Simulation summary

* Cs2LiFeCl6 (cesium lithium iron chloride) (#225), (110) slab, 10.6 Å film: HSE12s (remark: not the ground state) electron affinity (EA) 4.95 eV
* CsClF6(11-20) surface (#148), 15.8 Å film: HSEsol electron affinity (EA) 4.30 eV
* MgZn2Te3 (magnesium zinc telluride) (#20), (110) slab, 17.7 Å film: AM05 electron affinity (EA) 3.66 eV
* AgBS2(100) surface (#4), 13.0 Å film: LDA electron affinity (EA) 4.49 eV
* BaGeAs2(110) surface (#122), 7.9 Å film: LDA (remark: doubtful: the result may owe much to the strain of another method's geometry) electron affinity (EA) 3.03 eV
* ScOBr, Lu_Sc defect in a sheet, 1 in 8: GGA-PBEsol electron affinity (EA) 3.87 eV
* LiInSe2 (R-3m), (10-10) surface, 5.6 Å film: GGA-PBEsol electron affinity (EA) 4.16 eV
* InGa2BAs4(11-20) surface (#160), 5.9 Å film: GGA-PBEsol electron affinity (EA) 4.50 eV
* KAuBr3 (potassium gold bromide), (100) film, about 11 Å thick (on the ordered crystal's own axes), with I for the outermost Br: BLYP+D3(BJ) electron affinity (EA) 4.73 eV
* Sr2MnO3F(100) surface (#129), 7.6 Å film: GGA-PBEsol (remark: not the ground state) electron affinity (EA) 3.33 eV
* Li2TlCl3 (lithium thallium chloride), (010) film, about 8 Å thick (on the ordered crystal's own axes), with Cs for the outermost Tl: optB88-vdW electron affinity (EA) 1.85 eV
* Pb4SnS5 (I4/m), (100) surface, 18.6 Å film: HSE (remark: doubtful: the cells may differ in a second way, such as a distortion that only some of them made, so their differences needn't come from the stated change) electron affinity (EA) 3.35 eV
* Cd4SnS4Se(11-20) surface (#160), 3.9 Å film: HSE electron affinity (EA) 3.35 eV
* Rb2TlBr3 (Immm), (010) surface, 10.1 Å film: HSE12 electron affinity (EA) 1.31 eV
* CdCl2-type CdBr2 (#166), sheet, 2 layers: r²SCAN+D3(BJ) electron affinity (EA) 3.86 eV
* Zr2Sn3S7Se3 (#8), sheet, 1 layer: TM electron affinity (EA) 5.22 eV
* ordered Ga1.5Al0.5Se0.5Te2.5(010) surface (#8), 4.1 Å film: LDA electron affinity (EA) 4.14 eV
* cubic ZnO2(110) surface, 8.6 Å film: LAK electron affinity (EA) 3.84 eV
* CuC3NH4I, Va_H⁰ defect (site 4 of 4) in a sheet, 40-atom cell: HISS electron affinity (EA) 3.83 eV
* VSn2Se6 (vanadium tin selenide) (#12), sheet, 2 layers: HSE06+D3(BJ) (remark: doubtful: this k-mesh is coarse for a metal) electron affinity (EA) 5.82 eV
* SnGe4Si(100) surface (#119), 4.1 Å film, hydrogen-capped: r²SCAN electron affinity (EA) 3.16 eV
* ZnTa2O6 (zinc tantalum oxide) (#44), (100) slab, 8.4 Å film: r²SCAN+rVV10 electron affinity (EA) 3.52 eV
* CdS (cadmium sulfide) (#59), (010) slab, 19.1 Å film: GGA-PBEsol electron affinity (EA) 4.55 eV [measured: CdS (P63mc): electron affinity 4.8 eV (single crystal, photoemission)]
* Rb2LiAlF6 (rubidium lithium aluminum fluoride) (#164), (11-20) slab, 11.7 Å film: sX-LDA electron affinity (EA) 1.54 eV
* Hf2Pt3S7Se3, sheet: BEEF-vdW (remark: doubtful) electron affinity (EA) 4.93 eV
* ordered Sn0.625Ge0.375O (#25), sheet, 1 layer: HSE electron affinity (EA) 3.14 eV
* RbLi2BiCl6 (R-3), (11-20) surface, 13.1 Å film: HSE (remark: doubtful: the cells may differ in a second way, such as a distortion that only some of them made, so their differences needn't come from the stated change) electron affinity (EA) 3.27 eV
* LiTlZnSe2 (C2/m), (010) surface, 6.2 Å film: HSE electron affinity (EA) 2.96 eV
* CuAlSe2 (copper aluminum selenide) (#84), (101) slab, 8.3 Å film: PBEsol+D3(BJ) electron affinity (EA) 3.74 eV
* CuNb2O6 (copper niobium oxide) (#2), (100) slab, 7.3 Å film: HSE (remark: not the ground state) electron affinity (EA) 4.29 eV
* PdP2S6 (#5), sheet, 3 layers: LDA electron affinity (EA) 5.52 eV
* InBr2 (Pnna), (001) surface, 15.5 Å film: r²SCAN electron affinity (EA) 3.94 eV